DFT results

compound  symmetry  system  measured  method  result
BaHf(BO3)2  R-3c  (0001) surface  -  r2SCAN  E_vac − E_VBM 4.19 eV
monoclinic Hf₄C₂O  #12  -  -  r2SCAN  theoretical density 12.89 g/cm^3; signed distance to the hull of all other phases (positive above) 77 meV per atom; crystal binding energy relative to isolated atoms 7.62 eV/atom; electronic DOS g(E_F) 0.34 per eV per atom
zabuyelite (dilithium carbonate)  -  -  volume = 9.74 Å³/atom (diffraction)  r2SCAN  cell volume per atom 9.6 A^3/atom
orthorhombic Mn₃Fe  #47  -  -  PBEsol+DMFT at 600 K with a fixed double counting  DMFT magnetic-ion character of the band-edge states (lesser of the two edge values, 0 if there is no gap or a broad band defines it) 0.00 %; site-averaged persistent magnetic moment μ_Mn in DMFT 3.07 μB
rhombohedral ThB₂C  #166  (011̄2) slab  -  r2SCAN  surface formation energy 1.67 J/m^2
tetragonal TaRu₅Si₄  #123  -  -  r2SCAN  modulus of elasticity in shear 99 GPa; Young's modulus of elasticity 266 GPa
hexagonal Zr₅Pb₃  #193  (112̄0) slab  -  r2SCAN  surface formation energy 1.42 J/m^2
tetragonal Na₂GaH₅  #141  -  -  HSE06  calculated bandgap energy 5.01 eV